- Ba2AgAuO4 (C2/m): DFT-PBEsol (remark: doubtful) mean electronic relative permittivity 6.040, long-wavelength refractive index (mean over directions) 2.458
- Tl2PtBr5F (I4mm): DFT-PBEsol (remark: doubtful) mean electronic relative permittivity 5.335, long-wavelength refractive index (mean over directions) 2.310
- Ga2Al2P3Sb (Cm): DFT-PBEsol (remark: doubtful) mean electronic relative permittivity 10.85, long-wavelength refractive index (mean over directions) 3.293
- aluminium monoxycarbide (R-3m): DFT-PBEsol (remark: doubtful) mean electronic relative permittivity 6.047, long-wavelength refractive index (mean over directions) 2.459; vs measured: Al2CO (hexagonal, P63mc): refractive index = 2.16 (at 589 nm, along c)
- Ba2TiOS3 (Immm): DFT-PBEsol (remark: doubtful) mean electronic relative permittivity 8.590, long-wavelength refractive index (mean over directions) 2.931
- PbGe3O8 (R-3): DFT-r2SCAN (remark: doubtful) mean electronic relative permittivity 6.197, long-wavelength refractive index (mean over directions) 2.489
- Ba2ScSbO6 (Fm-3m), +2.25% biaxial strain in the (001) plane, other dimensions held: AM05 mean electronic relative permittivity 4.580, long-wavelength refractive index (mean over directions) 2.140, birefringence (extraordinary less ordinary index) 0.006
- Ca2SrWO6 (C2/m): DFT-PBEsol mean electronic relative permittivity 4.334, long-wavelength refractive index (mean over directions) 2.082
- CsBeAs (P-6m2): HLE16 mean electronic relative permittivity 5.891, long-wavelength refractive index (mean over directions) 2.427
- Cs2SnCl4IBr (I4mm): DFT-PBEsol mean electronic relative permittivity 3.386, long-wavelength refractive index (mean over directions) 1.840
- HgZn5S4Te2 (R3): DFT-PBEsol (remark: doubtful) mean electronic relative permittivity 7.809, long-wavelength refractive index (mean over directions) 2.795
- NbSbP2O10 (P4mm): AK13 mean electronic relative permittivity 3.622, long-wavelength refractive index (mean over directions) 1.903, birefringence (extraordinary less ordinary index) 0.010
- Al4PAs2Sb (R3m): DFT-PBEsol (remark: doubtful) mean electronic relative permittivity 10.01, mean lattice thermal conductivity at 300 K 25.07 W/(m K), lattice thermal conductivity across the c axis at 300 K 29.99 W/(m K), lattice thermal conductivity along the c axis at 300 K 15.22 W/(m K), mean lattice thermal conductivity at 300 K with a single isotope of each element 25.26 W/(m K), long-wavelength refractive index (mean over directions) 3.163
- CsBaCO3F (P-6m2): DFT (LDA) mean electronic relative permittivity 2.569, long-wavelength refractive index (mean over directions) 1.603, birefringence (extraordinary less ordinary index) -0.109
- Mg3Sb2O8 (R-3m): BLYP mean electronic relative permittivity 3.605, long-wavelength refractive index (mean over directions) 1.899, birefringence (extraordinary less ordinary index) 0.081
- K2TiH6 (P-62m): HLE16 mean electronic relative permittivity 3.939, long-wavelength refractive index (mean over directions) 1.985, birefringence (extraordinary less ordinary index) 0.486
- SrCaO2 (P4/mmm): DFT-PBEsol mean electronic relative permittivity 3.876, long-wavelength refractive index (mean over directions) 1.969, birefringence (extraordinary less ordinary index) 0.001
- Ba4BiSb3O10 (P1): DFT-PBEsol mean electronic relative permittivity 5.222, long-wavelength refractive index (mean over directions) 2.285
- PbCd2SeS2 (Cm): DFT-r2SCAN mean electronic relative permittivity 6.158, long-wavelength refractive index (mean over directions) 2.482
- tantalum(V) oxide (Cmmm), shear strain of +4.5% between the [001] and [100] directions: PBEsol+D3(BJ)-ATM mean electronic relative permittivity 5.410, long-wavelength refractive index (mean over directions) 2.326; vs measured: unstrained Ta2O5 (phase not stated): electronic permittivity = 4.84 (from refractive index squared), refractive index = 2.24 (single crystal, at 514.5 nm)
- CaZrGeO5 (P-1): DFT-r2SCAN mean electronic relative permittivity 3.638, long-wavelength refractive index (mean over directions) 1.907
- Cs2MgI2Br2 (I4/mmm): DFT (LDA) mean electronic relative permittivity 3.332, long-wavelength refractive index (mean over directions) 1.825, birefringence (extraordinary less ordinary index) 0.003
- beryllium selenide (P42/mnm): DFT-r2SCAN mean electronic relative permittivity 5.344, long-wavelength refractive index (mean over directions) 2.312, birefringence (extraordinary less ordinary index) -0.028; vs measured: BeSe (F-43m): electronic permittivity = 6.1
- CdZnSi2P4 (I-4): DFT-PBEsol mean electronic relative permittivity 11.07, long-wavelength refractive index (mean over directions) 3.328